Simulation summary

compound, symmetry, system, measured, method, remark, work function φ [eV]
rock-salt TiC, Fm-3m, "(001) surface, 8.6 Å film", "work function = 3.8 eV ((001) face, experiment quoted from Oshima et al.)", r²SCAN, -, 4.4
W2MoSi6, C2/m, "(100) surface, 5.9 Å film", -, GGA-PBE, -, 4.9
FeS (001) surface, Pnma, film 8.4 angstroms in thickness, -, optB86b-vdW, doubtful, 5.4
NbAs, I41md, "(110) surface, 7.3 Å film", -, optB88-vdW, -, 4.3